Within r2SCAN+rVV10, K2LiAlAs2 [Ibam] is found to have an energy of formation of -0.80 eV per atom.
Within DFT-r2SCAN, Ti5Zn2N3 [R-3m] is found to have a volume of 12.3 Å³ per atom.
Within full matrix elements in PBEsol, on HSE06's bands, magnesium metagermanate ilmenite is found to have a hole mobility from full matrix elements of 5 cm²/(V s).
GaZrCu2 [Fm-3m] (spin-orbit: if heavy) was studied in DFT-r2SCAN, where its logarithmic mean energy of the phonons that couple in r2SCAN, with any correction for spin-orbit coupling equals 9.9 meV, its London penetration depth without defects in r2SCAN, with any correction for spin-orbit coupling equals 43 nm, its coherence length without defects in r2SCAN, with any correction for spin-orbit coupling equals 1189 nm and its product of λ and the phonons' mean square energy in r2SCAN, with any correction for spin-orbit coupling equals 90 meV².
GaGd3O6 [Cmc21] was studied in r2SCAN with the gap of HSE06, with independent particles, where its film's extinction coefficient k at 193 nm equals 0.34 and its film's refractive index n at 193 nm equals 2.60.
Within Boltzmann equation in the hybrid HSE06, CuGd3O6 [P-1] (temperature: 300) is found to have a mean width of the phonons, as a share of their frequency, at 300 K by the Boltzmann equation in HSE06 of 2.70 % and a share of the lattice thermal conductivity that is tunnelling between modes at 300 K by the Boltzmann equation in HSE06 of 14.00 %.
The (10-1) surface of dmitryivanovite (monocalcium aluminate) was studied in DFT-r2SCAN (remark: perhaps lowered by a distortion), where its surface energy equals 1.31 J/m².
Within r2SCAN+rVV10, BiInSr [Pnma] is found to have a spin polarisation of the current, negative for the minority spin of 0.00 %, a root-mean-square Fermi velocity of 3.65 10⁵ m/s, a lowest plasma frequency of any direction of 1.09 eV, a resistivity times mean free path of 103.9 10⁻¹⁶ Ω m², a resistivity times mean free path, along the best axis of 72.2 10⁻¹⁶ Ω m² and a resistivity times mean free path, along the worst axis of 161.5 10⁻¹⁶ Ω m².
Within DFT-r2SCAN, Ca2IrO4 [P-62m] is found to have a width of the hyperbolic range of photon energy of 0.46 eV, a chroma C* of 4, a lightness L* of 49, a redness a* of -4, a yellowness b* of -1 and a share of sunlight that a flat surface absorbs of 82 %.
t-lanthanum vanadate was studied in r2SCAN+rVV10, where its net moment equals 0.00 μB per atom.
SrIrIn2 [Cmcm] was studied in r2SCAN+rVV10, where its energy of formation equals -0.51 eV per atom.
IrGe [Pnma] was studied in anisotropic Eliashberg theory in r2SCAN, where its superconducting temperature by anisotropic Eliashberg theory in r2SCAN equals 4.5 K. In experiments on IrGe (Pnma), the superconducting temperature is 4.7 K.
Within DFT-r2SCAN, Al3Ti3C [Fd-3m] is found to have a phonon-limited resistivity at 300 K along the best direction in r2SCAN, with any correction for spin-orbit coupling of 116.62 μΩ cm.
Within DFT-r2SCAN, MgBaSbF [P4/nmm] is found to have a bulk modulus of 42 GPa.
TiHf5C5 (20-1) [C2/m] was studied in DFT-r2SCAN, where its surface energy equals 1.94 J/m².
AlMnZr [Amm2] was studied in r2SCAN+rVV10, where its computed band gap equals 0.00 eV.